MgCdZn2S4 (space group P3m1) | MACE-MPA-0 (machine-learned potential) (remark: without LO-TO splitting) | top zone-centre optical mode: 346 1/cm
FeSbS4 (space group Cmmm) | PBE | heat of formation: 0.0 eV per atom
As (space group Im-3m), at 0.5 GPa | PBE | N(EF): 0.545 states/eV per atom | avg. Fermi velocity vF: 14.34 10⁵ m/s
trigonal ZrSn4S10 (space group P-3m1, no. 164) | HSE06@PBE | calculated VBM–CBM gap: 1.9 eV
tetragonal WMoO6 (space group P4/n, no. 85) | PBE (remark: doubtful) | conduction-band effective mass: 0.24 mₑ
Al3As2Sb (space group P3m1), +1.5% uniaxial strain along [1-100] | r²SCAN | calculated smallest direct gap: 0.666 eV
trigonal LiPdGaF6 (space group P-31c, no. 163) | r²SCAN | heat of formation: -2.4 eV per atom
NbTeF2 (space group P4/mmm) | PBEsol | mean atomic volume: 22 Å^3/atom
rhombohedral MnV2RuO6 (space group R3, no. 146) | r²SCAN | mean atomic volume: 10 Å^3/atom
chalcopyrite copper indium diselenide (space group I-42d, no. 122) | PBE+D2 (remark: doubtful: it includes the strain energy of another functional's geometry) | heat of formation: -0.3 eV per atom [expt.: formation enthalpy -200 kJ/mol]
monoclinic CoNi3SiGe3 (space group Pm, no. 6) | PBE | heat of formation: -0.3 eV per atom
CaMgTe2Se8 (space group I-4), at 8 GPa | PBEsol | DOS within ~0.4 eV of EF: 0.401 states/eV per atom
monoclinic CsKGe2Br6 (space group Pm, no. 6), uniaxial strain ε = -1% along [100] | r²SCAN | distance from Ge to its farthest first-shell neighbor: 2.501 Å | mean lateral strain ε_lat: 0.331 %
CrS2 (chromium disulfide), isolated sheet | LDA | calculated smallest direct gap: 0.957 eV
Co3PtGeSi3 (space group Pm) | PBEsol | calculated VBM–CBM gap: 0.0 eV
rock-salt calcium telluride | PBE | mean atomic volume: 33 Å^3/atom [expt.: volume 31.93 Å³/atom (diffraction)]
Mg3P2 (space group P-3m1) | WC | heat of formation: -0.7 eV per atom [expt.: Mg3P2 (Ia-3): formation enthalpy -464.6 kJ/mol, or -0.9631 eV/atom (298 K, relative to white phosphorus)]
trigonal PtTe2 (platinum ditelluride) (space group P-3m1, no. 164) | r²SCAN | DOS within ~0.2 eV of EF: 0.389 states/eV per atom | avg. Fermi velocity vF: 5.566 10⁵ m/s
orthorhombic Pb3S2Se (space group Immm, no. 71), uniaxial strain ε = -1.5% along [100] | PBEsol | unit-cell parameter a: 4.155 Å | length of lattice vector b: 5.981 Å | unit cell dimension c: 12.78 Å | crystallographic density Dx: 7.997 g/cm3 | average nearest-neighbour interatomic distance: 2.948 Å | shortest Pb–neighbor distance in the first coordination shell: 2.934 Å
tetragonal BaSrBi (space group I4/mmm, no. 139), under biaxial strain of +2% in the (001) plane | SevenNet-0 (machine-learned potential) | mean atomic volume: 44 Å^3/atom
hexagonal TaMo2N3 (space group P-6m2, no. 187), +2% uniaxial deformation along [0001], cell otherwise fixed | PET-OMat-S (machine-learned potential) | energy difference ΔE with respect to the unstrained lattice: 9.562 meV per atom | axial stress under uniaxial loading (tensile positive): 14.44 GPa
zinc-blende ZnSe (space group F-43m, no. 216), under biaxial strain of -1% in the (001) plane | HSE06@PBE | calculated smallest direct gap: 2.379 eV [expt.: unstrained ZnSe (zincblende, F-43m): band gap 2.7 eV (298 K)]
hexagonal MoWS4 (space group P-6m2, no. 187) | PBE0@PBE | calculated VBM–CBM gap: 2.1 eV [expt.: MoWS4 (alloy, P63/mmc): band gap 1.4 eV (photoluminescence at ambient conditions)]
tetragonal HfZrC2 (space group P4/mmm, no. 123), uniaxial strain ε = -3% along [100] | PBE | mean atomic volume: 13 Å^3/atom
CdHgZnS3 (space group Imm2) | revPBE | heat of formation: -0.6 eV per atom
CuSbPCl (space group P3m1), -1.5% biaxial strain in the (0001) plane | PBE+D3(BJ) (remark: doubtful) | out-of-plane strain ε⊥ for the (0001) orientation: 1.604 %
monoclinic TaNb2VC2 (space group Cm, no. 8), uniaxial strain ε = +1.2% along [100] | PBE | DOS within ~0.2 eV of EF: 0.391 states/eV per atom | energy difference ΔE with respect to the unstrained lattice: 0.821 meV per atom | axial stress under uniaxial loading (tensile positive): 1.628 GPa
tetragonal NaCa2V3O10 (space group P4/mmm, no. 123) | PBE | crystallographic density Dx: 3.519 g/cm3 | average nearest-neighbour interatomic distance: 1.957 Å | unit-cell parameter a: 3.675 Å | unit cell dimension c: 14.53 Å | avg. 1NN shell distance (V site): 1.838 Å
cubic PdSe (palladium(II) selenide) (space group Fm-3m, no. 225) | PBEsol | DOS within ~0.2 eV of EF: 0.566 states/eV per atom | avg. Fermi velocity vF: 9.554 10⁵ m/s | total energy with respect to the P42/m structure: 92.36 meV per atom
tetragonal LiSi2 (space group I4/mcm, no. 140) | optB86b-vdW | DOS within ~0.2 eV of EF: 0.326 states/eV per atom
tetragonal Al2NP (space group P-4m2, no. 115) | revPBE | elastic tensor component C33: 152.0 GPa | elastic tensor component C44: 84.83 GPa
2H-SiC (space group P63mc) | LDA | mh* (harmonic average over directions): 0.807 mₑ [expt.: SiC (6H, P63mc): hole mass 1 m_e]